{"compound": "In₅Ir₂ (001)", "space_group": "C2/c", "system": "11.4 Å thin film", "method": "DFT (r2SCAN)", "work function Φ [eV]": 4.12}
{"compound": "Cd₃SeTe₂", "space_group": "P6₃mc", "system": "S substitutional on Te (site 2 of 2), on 1 of 12 sublattice sites", "method": "r²SCAN+D3(BJ)", "computed max. energy gap near E_F [eV]": 0.785, "computed E_LUMO − E_HOMO [eV]": 0.785}
{"compound": "Mn4Co3Ni", "space_group": "I4/mmm", "method": "hybrid DFT (HSE06)", "net magnetic moment μ [Bohr magnetons per atom]": 2.46}
{"compound": "digallium pentatelluride (Ga₂Te₅)", "space_group": "C2/m", "system": "sheet, 1 monolayer", "method": "HISS", "ionization potential [eV]": 5.46}
{"compound": "Cs2TaBr2Cl2I2", "space_group": "Fmmm", "method": "DFT (r2SCAN)", "mean shortest distance from Br to any other atom [angstrom]": 2.593}
{"compound": "SnCs₂Sb₂", "space_group": "C2/c", "system": "neutral Sn vacancy defect, simulation box of 30 atoms", "method": "hybrid DFT (HSE06)", "mean radial displacement of the defect's first coordination shell (positive outward) [angstrom]": -0.572, "maximum host-atom displacement [angstrom]": 0.990}
{"compound": "Pt₅Pd₃Mo₄", "space_group": "C2", "method": "DFT (r2SCAN)", "volume [Å³ per atom]": 15.0}
{"compound": "Hg₄BeSe₅", "space_group": "I4̄", "method": "PET-OMat-S (machine-learned potential)", "E_form [eV per atom]": -0.29}
{"compound": "HfCu₃Cs₂F₁₂", "space_group": "R3̄m", "method": "DFT (r2SCAN)", "remark": "not the ground state", "cell parameter a [angstrom]": 7.125, "cell length c [angstrom]": 20.53, "expt.": "a = 7.163, c = 20.49 Å (295 K)"}
{"compound": "In₃Mg₅Sr₂", "space_group": "P4̄m2", "system": "neutral In on the Sr site, 30-site supercell, all Δμ = 0 relative to the elemental phases", "method": "DFT-LDA", "remark": "doubtful: it includes the strain energy of another functional's geometry", "formation energy [eV]": 1.68}
{"compound": "NbHfCN", "space_group": "P3m1", "system": "neutral Nb vacancy defect (next to 3 C and 3 N), simulation box of 32 atoms", "method": "DFT (r2SCAN)", "electronic density of states near the Fermi level (within about 0.4 eV) [states/eV per atom]": 0.305}
{"compound": "Ga2AlN2P", "space_group": "P3m1", "system": "In substituting for Ga (next to 4 N), 1 in 8", "method": "DFT (PBEsol)", "cell parameter a [angstrom]": 3.382, "cell length c [angstrom]": 8.535, "doped-site bond distance d_avg, averaged over the 4 nearest neighbours [angstrom]": 2.168, "volume change per atom [%]": 2.562}
{"compound": "YLaO₄", "space_group": "Cm", "method": "EV93", "direction-averaged optical dielectric constant": 4.189, "polarization-averaged long-wavelength refractive index": 2.047}
{"compound": "Al₃AgNi₂ (110)", "space_group": "P4/mmm", "system": "10.2 Å thin film", "method": "hybrid DFT (HSE06)", "remark": "doubtful: it includes the strain energy of another functional's geometry", "specific surface energy [J m⁻²]": 1.43}
{"compound": "Cd3Hg2S2Te3", "space_group": "Cm", "system": "(010) surface, 4.4 Å film", "method": "MS1", "computed band gap [eV]": 1.87}
{"compound": "Al2PAs", "space_group": "R3m", "system": "neutral As vacancy (site 4 of 4), 48-atom cell", "method": "DFT (r2SCAN)", "mean radial displacement of the defect's first coordination shell (positive outward) [angstrom]": -0.262, "maximum host-atom displacement [angstrom]": 0.322}